Computed values

pyrochlore Ni2Hg2OF6 by r2SCAN => volumetric mass density 7.78 g cm⁻³, formation energy with respect to competing phases -46 meV/atom, atomization energy per atom 3.47 eV per atom
tetragonal Pt4SeS3 (I-42m, tetragonal) by r2SCAN => volumetric mass density 10.23 g cm⁻³, formation energy with respect to competing phases 21 meV/atom, atomization energy per atom 4.75 eV per atom
tetragonal Hf5Ge3 (I4/mcm, tetragonal), (112) face by r2SCAN => workfunction 3.67 eV
3R beta-CuSCN (R3m, rhombohedral) by r2SCAN+rVV10 => rigidity modulus 16 GPa, elastic modulus (E) 43 GPa
tetragonal SnIrCa (P4/nmm, tetragonal) by r2SCAN+rVV10 => theoretical band-gap energy 0.00 eV
monoclinic SbO2F (Cc, monoclinic), (100) face by r2SCAN (remark: may be polar) => surface energy σ 0.88 J m-2
hexagonal CuNd3GeS7 (P63, hexagonal) by r2SCAN => heat of formation -1.72 eV per atom
L12 Pt3Fe by r2SCAN => rigidity modulus 96 GPa, elastic modulus (E) 255 GPa
3R-NbSe2 by r2SCAN+rVV10 => theoretical band-gap energy 0.00 eV [lab value: NbSe2 (P63/mmc): band gap = 0 eV (a metal, no gap)]
orthorhombic SnAg2SeS2 (Cmc21, orthorhombic) by r2SCAN => heat of formation -0.31 eV per atom
SrCaCu(PO4)2 (P-1) by r2SCAN+U => volumetric mass density 3.89 g cm⁻³, formation energy with respect to competing phases 21 meV/atom
GeTeS (P21/c), temperature: 300 by Boltzmann equation in the hybrid HSE06+D3 (remark: relaxed again to a volume 8% smaller than its try's) => direction-averaged lattice thermal conductivity κ_lat at room temperature from the HSE06 phonon BTE 1.29 W/mK, smallest principal value of the HSE06 BTE lattice thermal conductivity tensor at room temperature 0.76 W/mK, ratio of κ_L along the most conductive direction to that along the least conductive at room temperature (Boltzmann transport, HSE06) 2.50, HSE06 mean relative line width of the phonon modes at room temperature from the Peierls-Boltzmann equation 2.01 %, relative weight of the Wigner coherence term in κ_lat at room temperature (BTE with the HSE06 hybrid functional) 7.03 %
tetragonal GaNaTe2 (I4/mcm, tetragonal) by HSE06 with spin-orbit coupling where it matters, at 300 K => valence-band DOS effective mass m_d* from HSE06 1.42 m0
cubic Ti4CN3 (Pm-3m, cubic) by anisotropic Eliashberg theory in PBEsol => anisotropic Eliashberg T_c 4.2 K
rhombohedral ZnCdTe2 (R3m, rhombohedral) by HSE06 => theoretical band-gap energy 1.66 eV
tetragonal ZnHf5Sb2 (I4/mcm, tetragonal) by r2SCAN => bulk modulus B_0 128 GPa